r2SCAN run on Ru2NbAl [Fm-3m, cubic] finished: volume per atom = 14.6 Å³/atom; vs measured: volume 14.43 Å³/atom (diffraction)
r2SCAN run on ScCu4Ag [F-43m, cubic] finished: volume per atom = 13.9 Å³/atom
r2SCAN run on HfTaRe [P4/nmm] finished: volume per atom = 18.0 Å³/atom
PBEsol run on ordered Hf0.5Ti2.5C2 [C2/m, monoclinic] finished: volume per atom = 12.4 Å³/atom
r2SCAN run on Cs3Ir2O8 [R-3m, rhombohedral] finished: volume per atom = 21.3 Å³/atom
r2SCAN+rVV10 run on scheelite-type BaMoO4 [I41/a] finished: volume per atom = 16.5 Å³/atom; vs measured: volume 16.67 Å³/atom (298 K, diffraction)
r2SCAN run on Co7Pt3 [C2/m] finished: volume per atom = 12.4 Å³/atom
r2SCAN run on GdNiIn [P-62m, hexagonal] finished: volume per atom = 20.4 Å³/atom
r2SCANh run on Zr7GeO8Se8 [R3, rhombohedral] finished: volume per atom = 16.9 Å³/atom
r2SCAN run on ordered Ba0.25Ca1.75Hf3O8 [Cm, monoclinic] finished: volume per atom = 14.3 Å³/atom
r2SCAN run on Th5GeSe4 [Immm, orthorhombic] finished: volume per atom = 26.7 Å³/atom
r2SCAN run on perovskite SrMoO3 [Pm-3m, cubic] finished: volume per atom = 12.7 Å³/atom